Simulation summary

We ran PBE0 on BiTlTe2 (space group R-3m, No. 166) and found that its formation energy per atom is -0.3 eV per atom.
We ran BEEF-vdW on farringtonite Mg3P2O8 (space group P21/c, No. 14) and found that its lattice parameter a is 5.128 Å, its unit-cell parameter b is 8.376 Å, its lattice parameter c is 8.971 Å and its β is 120.55 °. When Mg3P2O8 (P21/c) is measured, a = 7.604, b = 8.239, c = 5.079 Å (farringtonite, Mg3P2O8-I, 298 K, P21/n setting, powder XRD, on the paper's own axes).
We ran DFT (PBEsol) on Ruddlesden-Popper Sr2TiO4 (space group I4/mmm) and found that its formation energy per atom is -3.2 eV per atom. As measured, it has a formation enthalpy of -2287.4 kJ/mol, or -3.3868 eV/atom (298 K).
We ran RPBE on FeI2 (space group P-3m1) and found that its μ_spin(Fe) is 3.45 μ_B. As measured, FeI2 (P-3m1) has an ordered moment of 3.7 μB (for Fe).
When cubic TiCaO3 is calculated with r²SCAN+D3, the V/N is 11 A^3/atom. As measured, TiCaO3 (Pnma) has a volume of 11.17 Å³/atom (298 K, diffraction).
When trigonal Se is calculated with HSEsol, the lattice parameter a is 4.333 Å and the lattice parameter c is 4.936 Å. As measured, Se (P3221) has a = 4.35, c = 4.95 Å (286 K).
We ran B3LYP on argyrodite-type Ag7AsS6 and found that its V/N is 23 A^3/atom. In experiments on it, the volume is 20.52 Å³/atom (diffraction).
When awaruite (Ni3Fe) is calculated with r²SCAN+rVV10, the lattice parameter a is 3.502 Å. Experimentally, it has a = 3.555 Å (L1_2).
When HoCoO3 (space group Pnma) is calculated with r²SCANh, the lattice parameter a is 5.379 Å, the unit-cell parameter b is 7.307 Å and the lattice parameter c is 5.088 Å. In the lab, it shows a = 5.416, b = 7.375, c = 5.144 Å (diffraction, on the paper's own axes).
When AlB2-type CrB2 is calculated with vdW-DF2, the V/N is 8 A^3/atom. As measured, it has a volume of 7.82 Å³/atom (diffraction).
We ran hybrid DFT (HSE06) on rock-salt EuS and found that its Debye temperature (ΘD) is 277 K. Measurements on it find a Debye temperature of 262 K (cubic).
We ran MS2 on ZrS3 (space group P21/m, No. 11) and found that its lattice parameter a is 5.173 Å, its unit-cell parameter b is 3.636 Å, its lattice parameter c is 9.374 Å and its β is 97.39 °. Measurements on it find a = 5.124, b = 3.624, c = 8.98 Å (diffraction, on the paper's own axes).